Calculated properties

Compound	Symmetry	System	Functional	Result	measured
SnIrTh	P-62m	-	DFT-LDA	calculated band gap Eg 0.00 eV	-
wurtzite InSb	P63mc	-	Meep, on r2SCAN with the gap of HSE06	WGP ER (λ = 365 nm) 46.1 dB; transmission of the wire grid at 365 nm 61 %	-
Zr5ThGe2O16	P2	temperature: 300	Boltzmann equation in PET-MAD, on a structure that the potential relaxed and DFT didn't	coherence fraction κC/κL at room temperature (MLIP, BTE) 27.82 %; relative weight of the four-phonon channel in the scattering of phonons that carry heat, from MLIP-based Boltzmann transport at room temperature 7.2 %; phonon mean free path at 50% cumulative lattice thermal conductivity at room temperature (BTE, machine-learning potential) 4.4 nm; MLIP lattice thermal conductivity in the a direction at room temperature from the phonon BTE 3.01 W/m·K; κL along b at room temperature (BTE, MLIP) 2.61 W/m·K; κL along c at room temperature (MLIP-BTE) 1.45 W/m·K	-
Sn3S4	C2/m	-	HSE06 hybrid DFT	calculated band gap Eg 0.74 eV	-
CdCsBr2Cl	P4/mmm	(112) face	r2SCAN meta-GGA	γ_surf 0.19 J m⁻²	-
AgCuBa	P-6m2	-	r2SCAN meta-GGA	magnetization M 0.00 μ_B/atom	-
AlGaIn2SiTe4	P-3m1	-	Boltzmann equation in r2SCAN+rVV10	coherence fraction κC/(κP + κC) at room temperature from r2SCAN BTE calculations 1.00 %; κL,max/κL,min at room temperature (r2SCAN, BTE) 25.65; 300 K lattice thermal conductivity (LTC) in the lowest-κ direction from r2SCAN Boltzmann transport calculations 0.39 W/m·K; mean relative phonon linewidth at room temperature (BTE, r2SCAN) 0.80 %; lattice thermal conductivity (κxx + κyy + κzz)/3 at room temperature (r2SCAN, BTE) 6.81 W/m·K	-
Rh8La3Ca	R3m	(10-14) face	r2SCAN meta-GGA	γ_surf 1.61 J m⁻²	-
Al4Ga3TlI16	P1	-	Meep, on r2SCAN with the gap of HSE06	WGP ER (λ = 193 nm) 45.6 dB; transmission of the wire grid at 193 nm 28 %	-
Zn2Ag3Fe3	P4/mmm	-	r2SCAN meta-GGA	crystallographic density Dx 9.02 g cm⁻³; formation energy with respect to competing phases 48 meV atom⁻¹; energy of cohesion 3.17 eV per atom; total density of states (TDOS) at EF 0.45 per eV per atom	-
BeKP3O9	P2_12_12_1	-	r2SCAN+rVV10	V/N 13.5 Å^3/atom	volume = 13.77 Å³/atom (diffraction)
V2Cu5O8	P-4	-	r2SCAN+U	E_form -1.40 eV per atom	-